Calculated properties

compound	space group	method	result	expt.
monoclinic NaNi₂O₄	P2₁/m, No. 11	r²SCAN+U	shear modulus 31 GPa; Young's modulus 82 GPa	-
cubic Cu₃AsS₄	P-43m, No. 215	HSE06	energy of formation -0.27 eV/atom	Cu3AsS4 (Pmn21): formation enthalpy = -172.2 kJ/mol (powder, 298 K, EMF)
full-Heusler Ni₂ZrSn	-	r²SCAN, from the Fermi surface	mean plasma frequency 4.00 eV	-
CrB-type HfPt (010) surface	-	r2SCAN	work function 4.09 eV	-
Ca2GaTaO6	P21/c	HSE06	theoretical band gap 6.09 eV	-
tetragonal Li₃Cd₄SbTe₈	P-4, No. 81	r²SCAN+rVV10	shear modulus 10 GPa; Young's modulus 26 GPa	-
rhombohedral Al₃VO₆	R-3, No. 148	r2SCAN	density 4.27 g/cm³; energy above competing phases 18 meV/atom; cohesive energy 6.38 eV/atom	-
rhombohedral Ni₂SnI₆	R3m, No. 160	r²SCAN+rVV10	net moment 0.00 μB/atom	-